Na3Ba3As2Bi(10-10) surface (P-62m, hexagonal), slab thickness = 21.2 Å | optPBE-vdW | computed lowest direct bandgap 0.298 eV
Ti4Mo (P2_1/m, monoclinic) | rev-vdW-DF2 (remark: doubtful: it includes the strain energy of another functional's geometry) | formation energy per atom 0.00 eV/atom
PtSSe, Te_Se (site 2 of 3) in a sheet, 1/9 substitution | HSE12s+SOC | computed widest gap in the density of states around EF 1.787 eV | computed occupied-unoccupied gap 1.787 eV
FeCo3Ga2 (P-3m1, trigonal), Mn_Fe, with 25% manganese | HISS (remark: doubtful: the run may have ended in a false, metastable or unconverged electronic or spin state) | DOS within ~0.4 eV of EF 0.421 states/eV per atom | near-EF spin polarization -46.86 % | total magnetic moment per cell 28.53 μ_B
Ta3NbPt8 (Immm, orthorhombic) | r2SCAN | formation energy per atom -0.80 eV/atom
Hf5In2 (P-1, triclinic), Zn_In, 1/8 substitution | PBEsol | DOS within ~0.4 eV of EF 0.952 states/eV per atom
TiVO4(110) surface (C222_1, orthorhombic), slab thickness = 13.8 Å | HSEsol (remark: doubtful: it includes the strain energy of another functional's geometry) | E_surf 1.02 J m⁻²
V2Ru3Ge2 (R3m), (11-20) surface, 8.3 Å film | r2SCAN+SOC | vacuum work function 4.53 eV
2H beta-GaSe | r2SCAN+rVV10 | cell parameter a 3.755 angstrom | lattice parameter c 16.18 angstrom [measured: a = 3.75 Å (β)]
CrPt2Al (P4/mmm, tetragonal), neutral Al_Cr, cell size N_atoms = 32 | MS1 | DOS within ~0.4 eV of EF 0.424 states/eV per atom | near-EF spin polarization 33.07 % | total magnetic moment per cell 26.77 μ_B | largest on-site spin moment 3.426 μ_B
PtCu2Al (F-43m), (110) surface, 4.2 Å film | PBEsol | vacuum work function 4.80 eV
LiFeW2O8 (C2/c, monoclinic), Sn_Fe, 1/4 substitution | PBEsol (remark: not the ground state) | total magnetic moment per cell 14 μ_B | largest on-site spin moment 3.737 μ_B
VTaO4(001) surface (P2_1/c, monoclinic), slab thickness = 10.0 Å | HSE06 | computed bandgap energy 2.56 eV
Ca3ZnAl3Ge2 (P-62m, hexagonal) | HSE06 (remark: doubtful: it includes the strain energy of another functional's geometry) | formation energy per atom -0.46 eV/atom
AgSbS2(100) surface (Pnma, orthorhombic), slab thickness = 9.3 Å | HSE06 | computed lowest direct bandgap 1.655 eV [measured: bulk AgSbS2 (miargyrite, monoclinic, Cc): band gap = 1.72 eV (powder, diffuse reflectance spectroscopy)]
MgScAu2Si2 (Amm2, orthorhombic), Al_Si, 1/8 substitution | mBEEF | DOS within ~0.4 eV of EF 0.348 states/eV per atom
Bi2CuO4 (P4/ncc, tetragonal) | N12 (remark: not the ground state; doubtful: it includes the strain energy of another functional's geometry) | formation energy per atom -1.05 eV/atom
ZnVO3 (Cmcm, orthorhombic) | r2SCAN+rVV10 | largest on-site spin moment 0.782 μ_B
Sc2HfRu3 (P4/mmm, tetragonal) | MACE-MPA-0 (machine-learned potential) (remark: without LO-TO splitting) | top zone-centre optical mode 274 cm⁻¹
Hf2MnRh(110) surface (Fm-3m, cubic), slab thickness = 4.5 Å | r2SCAN (remark: doubtful: it includes the strain energy of another functional's geometry) | E_surf 1.96 J m⁻²
Y2Fe3Al (R-3m, rhombohedral), neutral Fe_Al, cell size N_atoms = 24 | HSE06 | DOS within ~0.4 eV of EF 0.597 states/eV per atom | near-EF spin polarization -24.11 % | largest on-site spin moment 3.075 μ_B
RhZn, film, in (110) orientation,, roughly 10 Å in thickness, outermost Rh sites occupied by Au | HSE06 (remark: doubtful) | DOS within ~0.2 eV of EF 0.320 states/eV per atom
HfGa2-type TiAl2, Mn_Al (next to 8 Al and 4 Ti), 1/16 substitution | r2SCAN (remark: doubtful) | substitution energy 0.43 eV
Ba4NiO6 (R-3c, rhombohedral), neutral Va_O, cell size N_atoms = 44 | PBEsol | total magnetic moment per cell 2 μ_B | largest on-site spin moment 0.605 μ_B
hP12-WB2, Y_W, with 25% yttrium | HLE17 | DOS within ~0.4 eV of EF 0.271 states/eV per atom
MnFe2Si (Fm-3m) | r2SCAN | volume per atom 10.7 A^3/atom [measured: volume = 10.92 Å³/atom (diffraction)]
MoRuGe (P-6m2, hexagonal) | PBEsol (remark: without LO-TO splitting) | top zone-centre optical mode 294 cm⁻¹
AuInSn(110) surface (F-43m, cubic), slab thickness = 11.7 Å | PBEsol | vacuum work function 4.35 eV
Ni5O8(100) surface (C2/m, monoclinic), slab thickness = 4.5 Å | r2SCAN (remark: not the ground state) | E_surf 0.75 J m⁻²
CaInAlF6 (P312), Cu substituting for Ca, 1 in 6 | HSE06 (remark: doubtful) | computed widest gap in the density of states around EF 3.101 eV
K2ThAu2Te4 (C2/m, monoclinic) | r2SCAN (remark: doubtful) | average electron effective mass 0.70 mₑ
TiTaIn2 (P4/mmm, tetragonal) | SevenNet-0 (machine-learned potential) | volume per atom 19.3 A^3/atom